Relaxed structures from a DFT study of P on O's site in TeO2 (P41212)

They can include metastable forms and reference structures, such as a clean host or a free molecule. Learned potentials proposed many of the starting structures, and made any amorphous part.

A periodic cell (O31PTe16, net moment 1 μB), relaxed in DD-RSH-CAM with forces of up to 0.11 eV/Å left:
48
Lattice="-9.6885 0 0 0 -9.6885 0 -4.8443 -4.8443 7.7035" pbc="T T T"
Te -9.424 -1.369 0.03
Te -8.868 -4.982 0.076
Te -4.73 -4.52 0.062
O -3.148 -0.901 0.534
O -3.216 -5.739 0.575
O -9.031 -7.95 0.951
O -4.182 -8.181 1.256
O -8.612 -3.584 1.314
O -4.17 -3.318 1.332
O -8.128 -0.926 1.435
Te -2.644 -6.955 1.859
Te -2.55 -2.064 1.851
Te -7.401 -6.825 1.966
Te -7.089 -2.271 2.197
O -5.913 -10.383 2.477
O -10.846 -10.299 2.513
O -11.059 -5.5 2.552
O -6.088 -5.418 2.568
O -3.557 -11.253 3.325
O -3.76 -6.606 3.285
O -8.615 -6.591 3.392
O -8.042 -11.67 3.783
Te -4.959 -9.758 3.942
Te -9.827 -9.646 3.887
Te -9.87 -4.97 3.865
Te -4.926 -5.023 3.981
O -6.629 -8.69 4.402
O -11.249 -8.493 4.428
O -11.387 -3.576 4.37
O -6.451 -3.769 4.472
O -5.46 -11.031 5.184
O -10.176 -10.91 5.213
O -5.479 -6.189 5.297
O -10.371 -5.971 5.319
Te -7.156 -12.177 5.602
Te -11.811 -12.001 5.637
Te -7.198 -7.541 5.761
Te -12.026 -7.328 5.781
O -13.441 -13.29 6.18
O -8.686 -8.877 6.205
O -13.266 -8.834 6.167
O -8.508 -3.979 6.172
O -6.058 -13.03 7.107
O -10.915 -12.67 7.113
O -6.26 -8.189 7.138
O -11.003 -7.774 7.258
P -14.318 -13.476 7.399
Te -9.543 -14.19 7.624

A periodic cell (O31PTe16, charge +3), relaxed in HSE06 with forces of up to 0.19 eV/Å left:
48
Lattice="-9.6885 0 0 0 -9.6885 0 -4.8443 -4.8443 7.7035" pbc="T T T"
Te -4.718 -4.518 0.024
O -8.7 -7.407 0.496
O -3.186 -5.864 0.479
O -3.081 -1.087 0.536
O -8.958 -3.533 1.297
O -4.173 -8.335 1.356
O -4.16 -3.462 1.45
O -8.148 -10.397 1.539
Te -2.645 -7.008 1.871
Te -2.465 -2.201 1.903
Te -7.22 -2.231 2.22
O -11.077 -5.426 2.449
Te -7.202 -7.42 2.47
O -10.856 -10.451 2.591
O -5.897 -10.467 2.56
O -6.262 -5.738 2.635
O -3.756 -6.607 3.336
O -3.53 -11.418 3.44
O -8.702 -6.839 3.357
O -8.249 -11.634 3.77
Te -9.915 -4.947 3.826
Te -4.709 -9.943 3.923
Te -9.76 -9.757 3.925
Te -4.969 -5.007 3.91
O -6.65 -8.229 4.221
O -6.475 -3.621 4.316
O -11.242 -3.49 4.283
O -11.264 -8.636 4.479
O -5.555 -10.806 5.32
O -10.49 -5.989 5.275
O -10.034 -10.917 5.407
O -5.508 -6.023 5.397
Te -7.251 -12.207 5.64
Te -11.698 -12.014 5.694
O -3.838 -13.211 5.829
Te -11.968 -7.384 5.776
Te -7.264 -7.285 5.809
O -8.545 -8.772 6.213
O -8.429 -4.101 6.184
O -13.218 -9.075 6.315
O -6.125 -8.177 7.025
O -10.886 -12.871 7.134
O -6.013 -12.908 7.086
P -14.185 -13.201 7.215
O -10.913 -7.773 7.275
Te -14.473 -9.463 7.647
Te -9.524 -14.31 7.652
Te -14.164 -5.902 7.686

A periodic cell (O31PTe16, charge +2, atomic moments summing to 0.7 μB), relaxed in HSE06 with forces of up to 0.20 eV/Å left:
48
Lattice="-9.6885 0 0 0 -9.6885 0 -4.8443 -4.8443 7.7035" pbc="T T T"
Te -4.703 -4.533 0.054
O -3.122 -5.801 0.516
O -3.137 -0.942 0.587
O -9.043 -7.766 0.897
O -4.216 -8.208 1.328
O -8.924 -3.586 1.287
O -8.109 -10.512 1.422
O -4.158 -3.397 1.423
Te -2.613 -7.008 1.868
Te -2.516 -2.104 1.914
Te -7.309 -6.921 1.964
Te -7.172 -2.274 2.196
O -5.869 -10.525 2.516
O -10.778 -10.413 2.535
O -10.953 -5.489 2.45
O -6.008 -5.489 2.515
O -8.445 -6.616 3.429
O -3.658 -6.558 3.359
O -3.506 -11.307 3.455
O -8.191 -11.638 3.75
Te -9.705 -9.75 3.896
Te -9.875 -4.933 3.866
Te -4.87 -9.821 3.953
Te -4.88 -4.977 3.951
O -6.589 -8.545 4.293
O -11.356 -3.576 4.343
O -6.468 -3.664 4.363
O -11.231 -8.648 4.458
O -10.037 -10.964 5.323
O -5.543 -10.872 5.332
O -5.485 -6.118 5.322
O -10.422 -6.042 5.275
Te -7.25 -12.206 5.631
Te -11.74 -11.97 5.653
Te -7.19 -7.462 5.667
Te -11.939 -7.396 5.745
O -3.864 -13.107 6.076
O -8.591 -8.831 6.204
O -8.529 -4.053 6.164
O -13.27 -9.049 6.264
O -6.138 -13.002 7.133
O -6.168 -8.281 7.096
O -10.958 -12.763 7.159
O -10.951 -7.807 7.284
P -4.645 -13.343 7.352
Te -14.466 -9.501 7.641
Te -9.556 -14.252 7.678
Te -14.211 -6.041 7.652

A periodic cell (O31PTe16, charge +1), relaxed in HSE06 with forces of up to 0.20 eV/Å left:
48
Lattice="-9.6885 0 0 0 -9.6885 0 -4.8443 -4.8443 7.7035" pbc="T T T"
Te -9.444 -4.744 0.077
Te -4.708 -4.553 0.089
O -3.149 -5.827 0.507
O -3.159 -0.971 0.56
O -9.162 -7.838 0.968
O -4.17 -8.23 1.338
O -8.93 -3.467 1.334
O -8.094 -10.514 1.377
O -4.128 -3.418 1.444
Te -7.462 -6.732 1.797
Te -2.596 -7.007 1.865
Te -2.509 -2.095 1.908
Te -7.16 -2.26 2.178
O -10.939 -5.454 2.405
O -5.854 -10.497 2.491
O -10.76 -10.371 2.506
O -6.016 -5.388 2.463
O -3.646 -6.537 3.338
O -3.493 -11.269 3.429
O -8.552 -6.539 3.397
O -8.155 -11.592 3.738
Te -9.827 -4.974 3.844
Te -9.695 -9.721 3.878
Te -4.908 -4.98 3.925
Te -4.913 -9.809 3.968
O -6.62 -8.651 4.344
O -11.224 -8.629 4.449
O -6.52 -3.703 4.374
O -11.4 -3.575 4.353
O -5.519 -10.96 5.296
O -10.044 -10.949 5.284
O -5.476 -6.168 5.277
O -10.452 -6.036 5.267
Te -7.251 -12.201 5.623
Te -11.751 -11.961 5.634
Te -7.12 -7.545 5.747
Te -11.936 -7.404 5.764
O -13.542 -13.094 6.152
O -8.552 -4.044 6.166
O -13.169 -9.1 6.348
O -8.582 -8.856 6.253
O -6.173 -13.041 7.115
O -6.069 -8.355 7.104
O -10.935 -12.711 7.159
O -10.93 -7.767 7.303
P -4.687 -13.376 7.379
Te -14.239 -6.08 7.649
Te -9.578 -14.225 7.677

A periodic cell (O31PTe16, atomic moments summing to 0.6 μB), relaxed in HSE06 with forces of up to 0.18 eV/Å left:
48
Lattice="-9.6885 0 0 0 -9.6885 0 -4.8443 -4.8443 7.7035" pbc="T T T"
Te -8.912 -5.032 0.077
Te -4.733 -4.547 0.071
Te -9.459 -1.431 0.053
O -3.18 -5.788 0.53
O -3.153 -0.931 0.515
O -9.073 -7.943 0.957
O -4.185 -8.201 1.315
O -8.64 -3.587 1.291
O -8.046 -0.911 1.345
O -4.159 -3.369 1.396
Te -2.597 -6.976 1.87
Te -7.421 -6.861 1.94
Te -2.513 -2.073 1.861
Te -7.068 -2.279 2.197
O -5.859 -10.397 2.464
O -10.788 -10.292 2.48
O -10.992 -5.49 2.51
O -6.067 -5.423 2.506
O -3.703 -6.579 3.327
O -3.49 -11.241 3.381
O -8.577 -6.616 3.436
O -8.092 -11.612 3.759
Te -9.788 -9.638 3.899
Te -9.846 -4.952 3.892
Te -4.919 -4.995 3.95
Te -4.933 -9.718 3.959
O -6.634 -8.639 4.351
O -11.264 -8.486 4.39
O -6.489 -3.725 4.418
O -11.393 -3.592 4.365
O -5.461 -10.987 5.225
O -10.19 -10.902 5.253
O -5.494 -6.163 5.288
O -10.367 -5.97 5.355
Te -7.185 -12.145 5.611
Te -11.841 -11.988 5.637
Te -7.217 -7.485 5.737
Te -12.04 -7.333 5.79
O -13.268 -8.892 6.136
O -13.483 -13.325 6.174
O -8.686 -8.872 6.196
O -8.558 -3.949 6.162
O -6.117 -13.045 7.118
O -6.246 -8.144 7.123
O -10.963 -12.658 7.162
O -11.022 -7.79 7.304
P -4.673 -13.519 7.404
Te -9.575 -14.195 7.65

A periodic cell (O31PTe16, charge +3), relaxed in DD-RSH-CAM with forces of up to 0.15 eV/Å left:
48
Lattice="-9.6885 0 0 0 -9.6885 0 -4.8443 -4.8443 7.7035" pbc="T T T"
Te -4.708 -4.489 0.011
O -8.69 -7.433 0.492
O -3.197 -5.81 0.513
O -3.08 -1.017 0.605
O -4.175 -8.285 1.327
O -8.961 -3.519 1.279
O -4.159 -3.401 1.388
O -8.181 -10.427 1.555
Te -2.67 -6.97 1.863
Te -2.482 -2.186 1.897
Te -7.244 -2.226 2.226
Te -7.228 -7.415 2.498
O -11.112 -5.422 2.483
O -10.877 -10.495 2.65
O -5.921 -10.487 2.567
O -6.299 -5.75 2.683
O -8.73 -6.826 3.326
O -3.789 -6.591 3.299
O -3.556 -11.442 3.412
O -8.219 -11.656 3.778
Te -9.945 -4.954 3.829
Te -4.717 -9.994 3.898
Te -9.77 -9.782 3.93
Te -4.994 -5.037 3.912
O -6.694 -8.212 4.228
O -11.233 -3.498 4.307
O -6.471 -3.659 4.362
O -11.232 -8.65 4.503
O -5.537 -10.846 5.288
O -10.5 -6.004 5.251
O -10.026 -10.934 5.386
O -5.504 -6.053 5.377
Te -7.22 -12.233 5.651
Te -11.681 -12.023 5.693
Te -11.948 -7.4 5.756
Te -7.245 -7.298 5.815
O -3.8 -13.206 5.851
O -8.528 -8.762 6.224
O -8.396 -4.096 6.224
O -13.211 -9.051 6.326
O -6.105 -8.191 6.986
O -10.857 -12.864 7.107
O -5.972 -12.902 7.063
P -14.163 -13.191 7.208
O -10.897 -7.78 7.229
Te -14.456 -9.433 7.636
Te -9.5 -14.277 7.661
Te -14.165 -5.884 7.688

A periodic cell (O31PTe16, charge +2, atomic moments summing to 0.8 μB), relaxed in DD-RSH-CAM with forces of up to 0.20 eV/Å left:
48
Lattice="-9.6885 0 0 0 -9.6885 0 -4.8443 -4.8443 7.7035" pbc="T T T"
Te -4.692 -4.513 0.051
O -3.13 -5.754 0.553
O -3.131 -0.893 0.631
O -9.04 -7.78 0.892
O -4.2 -8.168 1.283
O -8.936 -3.563 1.276
O -4.165 -3.357 1.378
O -8.145 -10.526 1.459
Te -2.63 -6.977 1.863
Te -2.541 -2.09 1.911
Te -7.346 -6.889 1.952
Te -7.185 -2.261 2.204
O -5.903 -10.517 2.532
O -10.992 -5.473 2.474
O -10.803 -10.446 2.589
O -6.038 -5.498 2.556
O -3.682 -6.552 3.327
O -3.542 -11.299 3.418
O -8.496 -6.599 3.371
O -8.169 -11.647 3.752
Te -9.726 -9.764 3.904
Te -4.89 -9.847 3.948
Te -9.905 -4.936 3.862
Te -4.907 -5.014 3.961
O -6.6 -8.578 4.307
O -6.46 -3.696 4.406
O -11.347 -3.575 4.366
O -11.206 -8.657 4.496
O -10.443 -6.053 5.24
O -10.039 -10.984 5.298
O -5.529 -10.905 5.303
O -5.497 -6.153 5.31
Te -7.222 -12.226 5.631
Te -11.721 -11.984 5.66
Te -7.172 -7.51 5.667
Te -11.924 -7.41 5.742
O -13.515 -13.1 6.105
O -8.569 -8.849 6.225
O -8.494 -4.055 6.187
O -13.25 -9.035 6.29
O -6.09 -12.986 7.109
O -10.916 -12.77 7.125
O -6.141 -8.301 7.061
O -10.926 -7.817 7.24
P -14.31 -13.328 7.351
Te -14.44 -9.478 7.639
Te -9.527 -14.229 7.676
Te -14.204 -6.023 7.658

A periodic cell (O31PTe16, charge +1), relaxed in DD-RSH-CAM with forces of up to 0.13 eV/Å left:
48
Lattice="-9.6885 0 0 0 -9.6885 0 -4.8443 -4.8443 7.7035" pbc="T T T"
Te -9.423 -4.711 0.057
Te -4.705 -4.53 0.078
O -3.166 -5.774 0.549
O -3.158 -0.931 0.607
O -9.15 -7.838 0.973
O -4.154 -8.191 1.293
O -8.929 -3.468 1.325
O -8.143 -10.522 1.421
O -4.153 -3.378 1.402
Te -7.464 -6.717 1.814
Te -2.616 -6.97 1.859
Te -2.544 -2.088 1.911
Te -7.186 -2.251 2.171
O -10.991 -5.433 2.432
O -5.898 -10.497 2.502
O -6.028 -5.401 2.505
O -10.8 -10.41 2.557
O -3.669 -6.537 3.313
O -3.543 -11.274 3.4
O -8.599 -6.511 3.355
O -8.142 -11.63 3.732
Te -9.856 -4.979 3.829
Te -9.714 -9.749 3.876
Te -4.923 -5.015 3.941
Te -4.935 -9.843 3.952
O -6.627 -8.688 4.366
O -6.498 -3.74 4.422
O -11.407 -3.567 4.377
O -11.185 -8.642 4.482
O -10.469 -6.046 5.226
O -10.041 -10.971 5.256
O -5.526 -10.993 5.259
O -5.483 -6.205 5.261
Te -7.234 -12.226 5.617
Te -11.735 -11.972 5.648
Te -7.103 -7.584 5.745
Te -11.911 -7.414 5.747
O -13.51 -13.056 6.19
O -8.511 -4.061 6.189
O -8.553 -8.873 6.272
O -13.14 -9.082 6.368
O -6.129 -13.005 7.105
O -10.891 -12.719 7.128
O -6.032 -8.374 7.068
O -10.888 -7.765 7.245
P -4.665 -13.337 7.39
Te -14.228 -6.046 7.645
Te -9.549 -14.205 7.674

A periodic cell (O31PTe16, atomic moments summing to 0.8 μB), relaxed in DD-RSH-CAM with forces of up to 0.10 eV/Å left:
48
Lattice="-9.6885 0 0 0 -9.6885 0 -4.8443 -4.8443 7.7035" pbc="T T T"
Te -9.425 -1.37 0.032
Te -8.887 -4.975 0.075
Te -4.733 -4.527 0.058
O -3.161 -0.91 0.529
O -3.22 -5.757 0.565
O -9.04 -7.946 0.952
O -4.175 -8.19 1.273
O -8.614 -3.577 1.313
O -4.162 -3.33 1.334
O -8.116 -0.916 1.427
Te -2.548 -2.066 1.848
Te -2.638 -6.958 1.861
Te -7.408 -6.832 1.961
Te -7.088 -2.27 2.196
O -5.901 -10.393 2.481
O -10.843 -10.291 2.496
O -11.06 -5.492 2.55
O -6.083 -5.429 2.564
O -3.542 -11.251 3.334
O -3.752 -6.6 3.291
O -8.618 -6.589 3.395
O -8.045 -11.663 3.781
Te -4.95 -9.758 3.947
Te -9.828 -9.638 3.877
Te -9.87 -4.967 3.869
Te -4.926 -5.025 3.979
O -6.626 -8.696 4.402
O -11.258 -8.486 4.412
O -11.384 -3.577 4.381
O -6.458 -3.769 4.467
O -5.453 -11.032 5.192
O -10.19 -10.9 5.205
O -5.477 -6.196 5.297
O -10.375 -5.973 5.322
Te -7.157 -12.175 5.601
Te -11.817 -11.995 5.641
Te -7.198 -7.541 5.757
Te -12.029 -7.327 5.777
O -13.432 -13.295 6.197
O -8.683 -8.883 6.199
O -13.271 -8.839 6.161
O -8.514 -3.97 6.176
O -6.052 -13.03 7.103
O -10.909 -12.649 7.125
O -6.258 -8.182 7.142
O -11.002 -7.789 7.251
P -14.318 -13.476 7.404
Te -9.552 -14.184 7.63

A periodic cell (O31PTe16, charge -1), relaxed in r2SCAN with forces of up to 0.28 eV/Å left:
48
Lattice="-9.6885 0 0 0 -9.6885 0 -4.8443 -4.8443 7.7035" pbc="T T T"
Te -4.726 -9.571 0.012
Te -4.692 -4.692 0.02
O -3.074 -5.974 0.516
O -7.75 -5.87 0.484
O -7.921 -1.225 0.458
O -3.053 -1.127 0.538
O -4.195 -8.421 1.397
O -8.993 -3.586 1.378
O -4.143 -3.521 1.382
P -9.377 -8.216 1.766
Te -2.562 -7.099 1.944
Te -7.221 -7.016 1.946
Te -7.391 -2.336 1.89
Te -2.557 -2.281 1.948
O -6.145 -10.366 2.429
O -5.966 -5.269 2.36
O -10.896 -5.538 2.453
O -11.016 -10.44 2.56
O -8.554 -11.504 3.279
O -3.745 -11.467 3.332
O -3.672 -6.504 3.353
O -8.245 -6.324 3.438
Te -5.015 -9.843 3.839
Te -9.767 -9.867 3.865
Te -9.798 -4.948 3.869
Te -4.938 -4.885 3.874
O -6.646 -8.573 4.345
O -11.381 -8.508 4.34
O -6.641 -3.668 4.335
O -11.5 -3.758 4.378
O -5.557 -6.138 5.141
O -10.287 -6.14 5.247
O -10.462 -11.081 5.323
O -5.541 -10.958 5.261
Te -11.978 -12.273 5.78
Te -7.18 -12.254 5.758
Te -11.933 -7.402 5.751
Te -7.111 -7.425 5.771
O -13.231 -9.018 6.231
O -13.338 -4.317 6.216
O -8.408 -8.982 6.324
O -8.511 -4.147 6.258
O -6.08 -12.882 7.124
O -5.947 -8.019 7.131
O -10.844 -7.953 7.189
O -10.964 -12.918 7.252
Te -14.447 -4.883 7.619
Te -14.3 -9.596 7.672

A periodic cell (O31PTe16, charge +1), relaxed in r2SCAN with forces of up to 0.35 eV/Å left:
48
Lattice="-9.6885 0 0 0 -9.6885 0 -4.8443 -4.8443 7.7035" pbc="T T T"
Te -9.44 -4.759 0.075
Te -4.73 -4.568 0.075
O -3.143 -5.828 0.51
O -3.139 -0.988 0.551
O -9.124 -7.878 0.987
O -4.188 -8.242 1.337
O -8.109 -10.503 1.415
O -8.937 -3.49 1.369
O -4.162 -3.422 1.44
Te -7.404 -6.742 1.813
Te -2.59 -7.028 1.864
Te -2.51 -2.125 1.909
Te -7.14 -2.266 2.161
O -10.957 -5.434 2.408
O -5.859 -10.465 2.479
O -10.794 -10.357 2.493
O -6.005 -5.352 2.47
O -3.662 -6.564 3.332
O -3.531 -11.307 3.425
O -8.544 -6.549 3.398
O -8.157 -11.612 3.729
Te -9.808 -4.955 3.829
Te -9.7 -9.708 3.857
Te -4.886 -4.962 3.94
Te -4.897 -9.794 3.958
O -6.647 -8.646 4.337
O -11.233 -8.622 4.437
O -6.503 -3.715 4.401
O -11.427 -3.569 4.35
O -5.502 -10.953 5.292
O -10.036 -10.946 5.273
O -5.452 -6.165 5.287
O -10.42 -6.026 5.268
Te -7.267 -12.173 5.612
Te -11.779 -11.949 5.639
Te -7.135 -7.541 5.747
Te -11.941 -7.37 5.755
O -13.535 -13.11 6.143
O -8.586 -8.874 6.238
O -8.536 -4.064 6.163
O -13.172 -9.089 6.344
O -6.16 -13.009 7.142
O -6.084 -8.368 7.11
O -10.938 -12.706 7.16
O -10.919 -7.734 7.3
P -4.678 -13.368 7.392
Te -9.584 -14.249 7.67
Te -14.251 -6.072 7.655
